Simulation summary

According to PBE0@PBE, a sheet of Mo2SeS3 in Cm (1 layer) has a computed bandgap of 2.95 eV. Experiment gives Mo2SeS3 (alloy, P63/mmc) an optical gap of 1.79 eV (1 layer, photoluminescence).
According to LDA, monoclinic Mn$_3$As$_2$ in C2/m has a computed bandgap of 0.00 eV.
According to GW (G₀W₀@PBE), WTe2 in R3m has a computed bandgap of 1.12 eV. In the lab, WTe2 (1T') shows a band gap of 0.06 eV (monolayer, film, epitaxial, approximate, spin-orbit gap, STS and ARPES).
At the PW91 level, chalcopyrite zinc tin diarsenide in I$\bar{4}$2d shows a computed bandgap of 0.00 eV. In experiments on it, the band gap is 0.7 eV.
According to HSE06@PBE, a sheet of trigonal ZrSSe in P3m1 (3-layer) has a computed bandgap of 1.31 eV. Experimentally, ZrSSe (P-3m1) has a band gap of 1.46 eV (single crystal, n-type, approximate).
According to HSE03, monoclinic Ag$_2$As$_2$S$_3$Te$_3$ in Cm has a computed bandgap of 0.00 eV.
At the PBE level, a sheet of trigonal WSeTe in P$\bar{3}$m1 (1 monolayer) shows a computed bandgap of 1.44 eV.
According to HSE06@PBE, monoclinic GeHfSiO$_6$ in P2 has a computed bandgap of 6.10 eV.
At the PBE+D3(BJ) level, a sheet of rhombohedral Zn$_2$PI in R3m (2-layer) shows a computed bandgap of 1.04 eV.
At the r2SCAN+D3(BJ) level, a sheet of monoclinic In$_6$Se$_5$S in Cm (2-layer) shows a computed bandgap of 1.54 eV.
According to LDA, hexagonal zinc monosulfide has a computed bandgap of 2.02 eV. As measured, it has a band gap of 3.91 eV (2H, 2 K, gap at Gamma).
According to r²SCAN, trigonal ordered AlAs$_{0.5}$Sb$_{0.5}$ (11$\bar{2}$0) in P3m1 (thickness t = 10.4 Å) has a computed bandgap of 1.39 eV.
At the HSE03 level, monoclinic AgAlSSe (010) in Cc (thickness t = 4.2 Å) shows a computed bandgap of 3.48 eV.
At the PBEsol+D3 level, a sheet of rhombohedral ordered GaTe$_{0.5}$Se$_{0.5}$ in R3m (4-layer) shows a computed bandgap of 0.37 eV. Measurements on GaTe0.5Se0.5 (alloy, monoclinic, C2/m) find a band gap of 1.8 eV (nanostructure, photoluminescence).
At the PBEsol level, tetragonal WMoGeSi$_3$ (110) in P4mm (thickness t = 6.8 Å) shows a computed bandgap of 0.00 eV.
According to r²SCAN, tetragonal ordered Hf$_{0.5}$Zr$_{0.5}$O$_2$ in I$\bar{4}$m2 has a computed bandgap of 4.58 eV.